Computed values

compound & space group & case & theory & result \\
\hline
scandium platinum silicide Sc$_5$Pt$_9$Si$_7$ & No. 174 & (21$\bar{3}$1) facet & r²SCAN & surface energy σ 1.64 J m⁻² \\
Ca6Bi2S9 & C2/c & - & G0W0 with spin-orbit coupling & calculated band gap 1.68 eV \\
lanthanum scandium oxide La$_5$Sc$_3$O$_{12}$ & No. 2 & (1$\bar{2}$1) facet & r²SCAN & ionization potential (IP) 5.66 eV \\
Sc$_4$Pt$_3$Sn intermetallic & No. 123 & - & r²SCAN & bulk elastic modulus 126 GPa \\
Ag$_5$Bi$_4$Se$_4$S$_5$(310) & No. 139 & - & r2SCAN+rVV10 & surface energy σ 0.55 J m⁻² \\
scandium indium sulfide Sc$_8$InS$_4$ & No. 87 & (100) facet & r²SCAN & E$_{vac}$ − E$_F$ 3.30 eV \\
cesium copper gold phosphide CsCu$_5$AuP$_2$ & No. 123 & - & r2SCAN, for its lowest face & surface energy γ 0.32 J m⁻² \\
ErY$_{15}$Ni$_{15}$ThO$_{56}$ & No. 166 & - & r2SCAN+U & density 6.02 g/cm^3 \\
Li$_2$ZnTi$_{21}$Se$_{42}$I & No. 146 & scheme: MBD-FI, parts: layers & HSE06 without dispersion (on r2SCAN+rVV10's structures) & exfoliation energy (HSE06, no vdW correction) -0.1 meV Å⁻² \\
LaNb3O9 & P63/m & - & r²SCAN & volume 17.4 Å3/atom \\
beta-CsSnI$_3$(001) & - & - & r2SCAN+rVV10 & surface energy σ 0.20 J m⁻² \\
gallium aluminum oxide Ga$_2$Al$_4$O$_9$ & No. 15 & - & HSE & ΔE$_f$ -2.73 eV per atom \\
V$_3$CS(010) & No. 63 & - & r²SCAN & E$_{vac}$ − E$_F$ 4.80 eV \\
zirconium aluminum nitride Zr$_3$AlN & No. 221 & - & r²SCAN & volume 17.7 Å3/atom \\
thorium hafnium oxide ThHfO$_4$ & No. 15 & - & r2SCAN, of the electrons alone, at long wavelengths & birefringence 0.057; optical refractive index 2.104 \\
magnesium nickel oxide MgNiO$_2$ & No. 123 & - & HSE & largest site-resolved magnetic moment 1.67 μB; J$_s$ 0.00 T; energy gain of the FM state over the most stable alternative spin configuration -126 meV per magnetic atom \\
Be$_{15}$In$_2$Ge$_{15}$N$_{32}$ & No. 1 & - & r2SCANh & volume 9.5 Å3/atom \\
LiLu$_{32}$O$_{45}$N & No. 1 & spin-restricted & r²SCAN & ΔE$_f$ -3.68 eV per atom \\
Heusler Fe$_2$VAl(110) & - & spin-restricted & r²SCAN & E$_{vac}$ − E$_F$ 4.79 eV \\
Li$_7$Mg$_8$Zn$_{18}$Ga$_7$O$_{40}$ & No. 1 & ion: Mn2+, site: Mg & a hybrid's calculation of manganese's light (HSE06 ΔSCF on r2SCAN+U's structure, scaled to measurement) & emission energy E$_{em}$ of Mn²⁺ 2.28 eV \\
Hf2NbOs4Ga & P4/mmm & - & r²SCAN & net magnetization 0.00 μ_B/atom \\
Hg$_3$Zn$_3$Se$_4$S$_2$ & No. 115 & - & r2SCAN+rVV10 & volume 24.3 Å3/atom \\
SnSbF$_5$ & No. 9 & - & r²SCAN & ΔE$_f$ -2.42 eV per atom \\
calcium tin arsenide CaSnAs$_2$ & No. 122 & - & r²SCAN & ΔE$_f$ -0.61 eV per atom \\